DFT results

WMo<sub>3</sub>S<sub>8</sub> (space group Pmm2, no. 25), -1% biaxial strain in the (010) plane by GFN1-xTB (tight binding) (remark: doubtful: it relaxed to a cell whose proportions differ from the given one's by over 8%) -> direction-averaged hole mass m<sub>h</sub> (harmonic mean) 1.015 m_0, ΔE vs. the undeformed cell 2.231 meV per atom, average of the two in-plane principal stresses (tension taken as positive) -2.074 GPa
YInSi<sub>2</sub>O<sub>7</sub> (space group C2, no. 5) by GGA-PBEsol -> effective mass of electrons 0.46 m_0
AlBSb<sub>2</sub> (space group C2/m, no. 12) by rev-vdW-DF2 -> average distance from the Sb site to its first coordination shell 2.274 Å
KMnCrF<sub>6</sub> (space group Imma, no. 74) by r²SCAN -> net magnetization 0.9 Bohr magnetons per atom
In5P4Sb (space group R3m), -1% biaxial strain in the (0001) plane by PET-OMat-S (machine-learned potential) -> atomic volume 28 Å^3/atom
Mn<sub>2</sub>Ag<sub>3</sub>Ni<sub>3</sub> (space group P-4m2, no. 115) by GGA-PBEsol -> maximum site-projected spin moment 3.866 Bohr magnetons
CuTaS<sub>3</sub> (space group Pnma, no. 62), +2% biaxial strain in the (001) plane by SevenNet-0 (machine-learned potential) -> ΔE vs. the undeformed cell 3.494 meV per atom, average of the two in-plane principal stresses (tension taken as positive) 1.382 GPa
LaIn3 (space group Pm-3m) by GGA-PBEsol -> lattice parameter a 4.705 Å, D<sub>calc</sub> 7.704 g/cc, mean NN distance 3.327 Å [observed: a = 4.732 Å]
Ag9InSnBi (space group P3m1), +1% biaxial strain in the (0001) plane by GGA-PBE -> density of states within about 0.4 eV of the Fermi energy 0.335 states/eV per atom, ΔE vs. the undeformed cell 0.944 meV per atom, average of the two in-plane principal stresses (tension taken as positive) 0.840 GPa
PbVO<sub>4</sub> (space group I4<sub>1</sub>/amd, no. 141) by GGA-PBE -> calculated E<sub>gap</sub> 0.0 eV
diamond cubic silicon by GGA-PBE -> Hill-averaged shear modulus G<sub>H</sub> 62.67 GPa, isotropic Young's modulus in the Voigt–Reuss–Hill (VRH) scheme 152.2 GPa, elastic stiffness c11 153.2 GPa, elastic stiffness c12 56.81 GPa, elastic stiffness c44 74.73 GPa [observed: shear modulus = 67 GPa (diamond, 298 K, in the (111) plane), Young's modulus = 162 GPa, C11 = 167.4 GPa (single crystal, 298 K), C12 = 63.9 GPa (cubic, single crystal, 298 K), C44 = 79.6 GPa (cubic, single crystal, 298 K)]
Sc2MnAlO6 (space group P4/mmm), at 8 GPa by GGA-PBEsol -> atomic volume 9 Å^3/atom
Zn2SSe (space group P3m1), +2% uniaxial strain along [11-20] by Stillinger-Weber (force field) (remark: without LO-TO splitting) -> ω<sub>max</sub>(Γ) 443 1/cm
NiCu (space group C2/m, no. 12) by EAM (force field) -> atomic volume 11 Å^3/atom
GeTiO<sub>3</sub> (space group Amm2, no. 38) by GGA-PBEsol (remark: doubtful: it includes the strain energy of another functional's geometry) -> E<sub>form</sub> -2.2 eV per atom
Al<sub>2</sub>AsSb (space group C222, no. 21) by GGA-PBE -> atomic volume 27 Å^3/atom